According to DFT-PBEsol, In5AlP4Sb2 [P3m1] (+1.5% uniaxial strain along [1-100]) has a volume of 27.5 Å³ per atom.
At the r²SCAN+D3(BJ) level, trigonal Sn₂ZrS₄Se₂ [P3m1] (-1.5% axial strain in the [112̄0] direction) shows a volume of 23.7 Å³ per atom.
According to SCAN, rhombohedral BiGeTe₂ [R3̄m] has a volume of 29.2 Å³ per atom.
According to r²SCAN+rVV10, tetragonal Ga₂Co [P4/mmm] (+1% biaxial strain parallel to (110)) has a volume of 14.6 Å³ per atom.
According to PET-OMat-S (machine-learned potential), monoclinic AuAgTa₁₀ [C2/m] has a volume of 18.1 Å³ per atom.
According to rVV10, orthorhombic Si₂Te [Cmcm] (under 4 GPa pressure) has a volume of 24.4 Å³ per atom.
According to PET-MAD-S 1.6 (machine-learned potential), monoclinic AlSc₃N₄ [C2/m] (+0.75% biaxial strain parallel to (001)) has a volume of 10.7 Å³ per atom.
According to DFT-HSE06, monoclinic SnSiGe₂ [C2/m] has a volume of 24.8 Å³ per atom.
At the N12 level, monoclinic GaAl₃In₂As₄P₂ [Cm] (under 4 GPa pressure) shows a volume of 22.0 Å³ per atom.
At the SevenNet-0+D3(BJ) (machine-learned potential) level, orthorhombic strontium metasilicate [P2₁2₁2₁] shows a volume of 14.3 Å³ per atom. In the lab, SrSiO3 (C2/c) shows a volume of 14.92 Å³/atom (293 K, diffraction).
According to DFT-r2SCAN, monoclinic potassium sulfhydrate [P2₁/m] (+2.4% biaxial strain parallel to (001)) has a volume of 24.1 Å³ per atom.
According to DFT-HSE06, rhombohedral PbB₂SiO₆ [R3̄] has a volume of 10.4 Å³ per atom.
According to DFT-HSE06, cubic CuAt [F4̄3m] has a volume of 31.4 Å³ per atom.
According to r²SCAN+D3(BJ)-ATM, monoclinic ScYGe₂O₇ [C2] has a volume of 13.0 Å³ per atom.
At the DFT-PBEsol level, rhombohedral Zn₅Mg₂S₅Te₂ [R3m] shows a volume of 22.6 Å³ per atom.
According to r²SCAN+SOC, tetragonal RuTi₂Mg₃ [P4/mmm] has a volume of 18.5 Å³ per atom.
According to DFT-HSE06, cubic CdAg₃ [Pm3̄m] has a volume of 18.4 Å³ per atom.
According to DFT-r2SCAN, rhombohedral Ga₂CaAs₂O₇ [R32] has a volume of 15.2 Å³ per atom.
At the AM05 level, tetragonal ZrSc₂Al₂ [I4/mmm] shows a volume of 20.0 Å³ per atom.
At the PET-OMat-S (machine-learned potential) level, rhombohedral Hg₂Cd₃Se₅ [R3m] (+0.5% biaxial strain parallel to (101̄0)) shows a volume of 30.4 Å³ per atom.
At the MACE-MPA-0 (machine-learned potential) level, wurtzite indium monophosphide [P6₃mc] (+1% axial strain in the [11̄00] direction) shows a volume of 26.8 Å³ per atom. As measured, unstrained InP (F-43m) has a volume of 25.41 Å³/atom (diffraction).
At the r²SCAN+rVV10+SOC level, orthorhombic In₃Mg [Fmmm] shows a volume of 23.9 Å³ per atom.
According to r²SCAN+SOC, orthorhombic Al₇Ag [Pmmm] has a volume of 16.2 Å³ per atom.
According to MS1, cubic CdHg₃S₄ [P4̄3m] has a volume of 26.1 Å³ per atom.
According to r²SCAN+rVV10, BaSrGe4Sb4 [P2/m] has a volume of 29.0 Å³ per atom.
At the DFT-HSE06 level, tetragonal Ga₂Ni₂La [I4/mmm] shows a volume of 17.7 Å³ per atom.
According to DFT-r2SCAN, tetragonal In₃Zr [I4/mmm] (-1.2% biaxial strain parallel to (001)) has a volume of 22.0 Å³ per atom.
According to DFT-HSE06, ScBiSe [I4/mmm] has a volume of 24.7 Å³ per atom.
At the WC level, orthorhombic GaAlAu₄Mg₂Ca₂ [C222] shows a volume of 21.1 Å³ per atom.
At the vdW-DF2 level, TaNb2W3 [P4/mmm] shows a volume of 18.0 Å³ per atom.
According to PET-MAD-S 1.6 (machine-learned potential), rhombohedral WMo₂Hf₃N₆ [R32] has a volume of 12.6 Å³ per atom.
At the DFT-PBEsol level, Zn2SnSiN4 [Pm] shows a volume of 12.0 Å³ per atom.